According to PET-MAD, harmonic, on a structure that the potential relaxed and DFT didn't, AlIrO3 [No. 194] has a lowest optical phonon at Γ (negative if imaginary) by a learned potential of 75 cm⁻¹, a highest phonon at Γ without the LO shift by a learned potential of 668 cm⁻¹, a lowest phonon among the waves that double the cell (negative if imaginary) by a learned potential of 51 cm⁻¹, a most imaginary phonon (negative, or 0 if there is none) by a learned potential of 0 cm⁻¹, a top of the phonon spectrum by a learned potential of 753 cm⁻¹ and a mean phonon frequency by a learned potential of 443 cm⁻¹. According to PET-MAD, harmonic, on a structure that the potential relaxed and DFT didn't, Bi2ZnZrO6 [No. 14] has a lowest optical phonon at Γ (negative if imaginary) by a learned potential of 55 cm⁻¹, a highest phonon at Γ without the LO shift by a learned potential of 721 cm⁻¹, a lowest phonon among the waves that double the cell (negative if imaginary) by a learned potential of 35 cm⁻¹, a most imaginary phonon (negative, or 0 if there is none) by a learned potential of 0 cm⁻¹, a top of the phonon spectrum by a learned potential of 726 cm⁻¹ and a mean phonon frequency by a learned potential of 271 cm⁻¹. At the PET-MAD, harmonic, on a structure that the potential relaxed and DFT didn't level, HfGeF8 [No. 15] shows a lowest optical phonon at Γ (negative if imaginary) by a learned potential of -38 cm⁻¹, a highest phonon at Γ without the LO shift by a learned potential of 764 cm⁻¹, a lowest phonon among the waves that double the cell (negative if imaginary) by a learned potential of -30 cm⁻¹, a most imaginary phonon (negative, or 0 if there is none) by a learned potential of -38 cm⁻¹ and a top of the phonon spectrum by a learned potential of 778 cm⁻¹. According to a learned potential, harmonic, on a structure that the potential relaxed and DFT didn't, TeO2 [No. 14] has a lowest optical phonon at Γ (negative if imaginary) by a learned potential of 4 cm⁻¹, a highest phonon at Γ without the LO shift by a learned potential of 740 cm⁻¹, a lowest phonon among the waves that double the cell (negative if imaginary) by a learned potential of 4 cm⁻¹, a most imaginary phonon (negative, or 0 if there is none) by a learned potential of 0 cm⁻¹, a top of the phonon spectrum by a learned potential of 771 cm⁻¹ and a mean phonon frequency by a learned potential of 356 cm⁻¹. As measured, TeO2 (alpha-TeO2 tetragonal, P41212) has a highest zone-centre phonon of 784 cm⁻¹ (single crystal, polarized Raman). According to PET-MAD, harmonic, on a structure that the potential relaxed and DFT didn't, W2Te3 [No. 8] has a lowest optical phonon at Γ (negative if imaginary) by a learned potential of 1 cm⁻¹, a highest phonon at Γ without the LO shift by a learned potential of 234 cm⁻¹, a lowest phonon among the waves that double the cell (negative if imaginary) by a learned potential of 0 cm⁻¹, a most imaginary phonon (negative, or 0 if there is none) by a learned potential of 0 cm⁻¹, a top of the phonon spectrum by a learned potential of 234 cm⁻¹ and a mean phonon frequency by a learned potential of 124 cm⁻¹. At the PET-OMat, harmonic, on a structure that the potential relaxed and DFT didn't level, Y2Si [No. 189] shows a lowest optical phonon at Γ (negative if imaginary) by a learned potential of 77 cm⁻¹, a highest phonon at Γ without the LO shift by a learned potential of 292 cm⁻¹, a lowest phonon among the waves that double the cell (negative if imaginary) by a learned potential of 57 cm⁻¹, a most imaginary phonon (negative, or 0 if there is none) by a learned potential of 0 cm⁻¹, a top of the phonon spectrum by a learned potential of 292 cm⁻¹ and a mean phonon frequency by a learned potential of 150 cm⁻¹. According to PET-MAD, harmonic, on a structure that the potential relaxed and DFT didn't, Zn3InN3 [No. 160] has a lowest optical phonon at Γ (negative if imaginary) by a learned potential of 74 cm⁻¹, a highest phonon at Γ without the LO shift by a learned potential of 612 cm⁻¹, a lowest phonon among the waves that double the cell (negative if imaginary) by a learned potential of 47 cm⁻¹, a most imaginary phonon (negative, or 0 if there is none) by a learned potential of 0 cm⁻¹, a top of the phonon spectrum by a learned potential of 639 cm⁻¹ and a mean phonon frequency by a learned potential of 295 cm⁻¹. At the PET-MAD, harmonic, on a structure that the potential relaxed and DFT didn't level, CuAuGe [No. 119] shows a lowest optical phonon at Γ (negative if imaginary) by a learned potential of 30 cm⁻¹, a highest phonon at Γ without the LO shift by a learned potential of 268 cm⁻¹, a lowest phonon among the waves that double the cell (negative if imaginary) by a learned potential of 14 cm⁻¹, a most imaginary phonon (negative, or 0 if there is none) by a learned potential of 0 cm⁻¹, a top of the phonon spectrum by a learned potential of 269 cm⁻¹ and a mean phonon frequency by a learned potential of 133 cm⁻¹. At the PET-MAD, harmonic, on a structure that the potential relaxed and DFT didn't level, Ba4CaGe [P4/nmm] shows a lowest optical phonon at Γ (negative if imaginary) by a learned potential of 23 cm⁻¹, a highest phonon at Γ without the LO shift by a learned potential of 212 cm⁻¹, a lowest phonon among the waves that double the cell (negative if imaginary) by a learned potential of 11 cm⁻¹, a most imaginary phonon (negative, or 0 if there is none) by a learned potential of 0 cm⁻¹, a top of the phonon spectrum by a learned potential of 221 cm⁻¹ and a mean phonon frequency by a learned potential of 83 cm⁻¹. According to PET-MAD, harmonic, on a structure that the potential relaxed and DFT didn't, NiAlAsSe [No. 164] has a lowest optical phonon at Γ (negative if imaginary) by a learned potential of 25 cm⁻¹, a highest phonon at Γ without the LO shift by a learned potential of 428 cm⁻¹, a lowest phonon among the waves that double the cell (negative if imaginary) by a learned potential of 8 cm⁻¹, a most imaginary phonon (negative, or 0 if there is none) by a learned potential of 0 cm⁻¹, a top of the phonon spectrum by a learned potential of 430 cm⁻¹ and a mean phonon frequency by a learned potential of 197 cm⁻¹. At the PET-MAD, harmonic, on a structure that the potential relaxed and DFT didn't level, Rh2Al2Bi [No. 156] shows a lowest optical phonon at Γ (negative if imaginary) by a learned potential of 3 cm⁻¹, a highest phonon at Γ without the LO shift by a learned potential of 348 cm⁻¹, a lowest phonon among the waves that double the cell (negative if imaginary) by a learned potential of -9 cm⁻¹, a most imaginary phonon (negative, or 0 if there is none) by a learned potential of -9 cm⁻¹ and a top of the phonon spectrum by a learned potential of 405 cm⁻¹. According to PET-MAD, harmonic, on a structure that the potential relaxed and DFT didn't, ZnScO2 [No. 156] has a lowest optical phonon at Γ (negative if imaginary) by a learned potential of -34 cm⁻¹, a highest phonon at Γ without the LO shift by a learned potential of 690 cm⁻¹, a lowest phonon among the waves that double the cell (negative if imaginary) by a learned potential of -34 cm⁻¹, a most imaginary phonon (negative, or 0 if there is none) by a learned potential of -34 cm⁻¹ and a top of the phonon spectrum by a learned potential of 690 cm⁻¹.